PbF2 [P-62m, No. 189]; r2SCANh; calculated band gap: 4.4 eV [measured: PbF2 (cubic, Fm-3m): band gap = 5.0 eV]
Cs2I3 [P4/mmm, No. 123]; r2SCAN+rVV10; volume: 50 Å³ per atom
HfOSe [P4/nmm, No. 129]; DFT (r2SCAN); density: 8.64 g/cm³; energy above competing phases: 59 meV/atom; cohesive energy: 6.53 eV/atom
MnTiO2F2 [I41md]; r2SCAN+U; largest atomic moment: 4.17 μB; magnetisation: 0.00 T; lead of parallel spins over the best other order: -3 meV per magnetic atom
TaAg3S4 [P-43n, No. 218]; hybrid DFT (HSE06); calculated least direct gap: 1.60 eV
CdLiCsS2 [I-4m2, No. 119]; hybrid DFT (HSE06); calculated band gap: 3.2 eV
V2O5 [Cc, No. 9]; DFT (r2SCAN); volume: 19 Å³ per atom [measured: V2O5 (Pmmn): volume = 12.65 Å³/atom (diffraction)]
HgAsO3 [P-31m, No. 162]; hybrid DFT (HSE06); calculated band gap: 2.6 eV
CrTiB8 [Pmmm, No. 47]; DFT (r2SCAN); density: 3.86 g/cm³; cohesive energy: 5.99 eV/atom; states at Fermi level: 0.25 per eV per atom
Mo4Cr7Li5O19 [P1, No. 1]; r2SCAN+U; volume: 10 Å³ per atom
Au2NiCs4O2 [I4/mmm, No. 139]; DFT-PBE; calculated band gap: 1.5 eV
Mn7Ni4CdF24 [Cmm2, No. 35]; r2SCAN+U; energy of formation: -2.7 eV per atom
AgHgAsTe3 [Cc], compare: mixture; PBEsol against the same mixture; energy in PBEsol above the mixture of its competing phases: 36 meV per atom
PbK2Cl6 [P21/c, No. 14]; r2SCAN+rVV10; mean voltage with Li down to 1.5 V: 2.94 V; capacity for Li down to 1.5 V: 215 mAh/g; change of volume with Li down to 1.5 V: 12 %
Zr2EuSrO6 [Imm2, No. 44]; DFT (r2SCAN); density: 6.21 g/cm³; energy above competing phases: 8 meV/atom; cohesive energy: 6.81 eV/atom
AuCuS [Cmme, No. 67]; HSE06+D3; energy of formation: -0.1 eV per atom